compound, space group, case, experiment, theory, result
Chevrel-phase Mo3S4, -, -, "band gap 0 eV (Mo6PbS8 type, a metal, no gap)", r²SCAN+SOC, calculated widest gap near the Fermi level 0.479 eV; calculated gap between filled and empty levels 0.000 eV
La2ZnTiO6, P21/c, "S substituting for O (site 3 of 3), 1 in 24", "undoped La2ZnTiO6 (P21/c): band gap 3.9 eV (powder, diffuse reflectance)", HSE06, calculated widest gap near the Fermi level 4.274 eV; calculated gap between filled and empty levels 4.274 eV
chalcopyrite cadmium tin arsenide, -, "Co dopant on a Sn site, 1 in every 8 substituted", undoped CdSnAs2 (I-42d): band gap 0.26 eV, HISS, calculated widest gap near the Fermi level 0.338 eV; calculated gap between filled and empty levels 0.000 eV; net spin moment of the cell 1 μB; largest spin moment on one atom 2.166 μB
O1 Sr1 Te1 Zn1, "P21, #4", "In dopant on a Zn site, 1 in every 8 substituted", -, HSE06, calculated widest gap near the Fermi level 1.145 eV; calculated gap between filled and empty levels 0.698 eV; net spin moment of the cell 1 μB; largest spin moment on one atom 0.144 μB